First-principles data

MnAuTe₄ [C2/m, No. 12] was studied in r2SCAN+rVV10, where its density of states at the Fermi level with spin-orbit coupling equals 0.38 per eV per atom. Within r2SCAN + spin-orbit coupling, Ba₃B₁₀O₁₇Br₂ [C2/c, No. 15] is found to have a magnitude of the valence-band spin splitting of 0.00 meV, a valence-band spin-splitting coefficient α of 0.00 eV Å, a spin splitting ΔCB of 0.00 meV and a SOC-induced spin-splitting parameter α (conduction band) of 0.00 eV Å. Within r2SCAN+U, Cs₃Mo₆O₂(PO₄)₂(P₂O₇)₄ [P1̄, No. 2] is found to have a density of states at the Fermi energy of 0.066 per eV per atom. Within hybrid DFT (HSE06), KPbB5O9 [P21/c] is found to have a theoretical minimum direct band gap of 6.01 eV, a theoretical band gap including spin-orbit coupling of 5.42 eV and a theoretical smallest same-k valence-to-conduction gap with SOC of 5.42 eV. Sr2Al2GeO7 [P21] was studied in DFT (r2SCAN), where its me* (DOS) equals 0.45 mₑ, its CB effective density of states at 300 K equals 7.5e+18 per cm³, its energy separation between the two lowest conduction bands equals 1.97 eV, its effective mass of holes equals 7.1 mₑ, its hole density-of-states effective mass equals 7.6 mₑ and its valence band effective density of states Nv at 300 K equals 5.3e+20 per cm³. Within DFT (r2SCAN), β-Na₂PO₃F is found to have a mh* along a of 16 mₑ and a hole eff. mass (c direction) of 30 mₑ. C16H16N2O10Zn [P1] was studied in r2SCAN+rVV10, where its cell volume per atom equals 9.1 Å³/atom. As measured, it has a volume of 9.56 Å³/atom (293 K, diffraction). Within r2SCAN+U+rVV10, TlMnSnCl₅ [C2/c, No. 15] is found to have a closest Mn–Cl contact distance of 2.37 Å, a closest Sn–Cl contact distance of 2.73 Å and a closest Tl–Cl contact distance of 3.05 Å.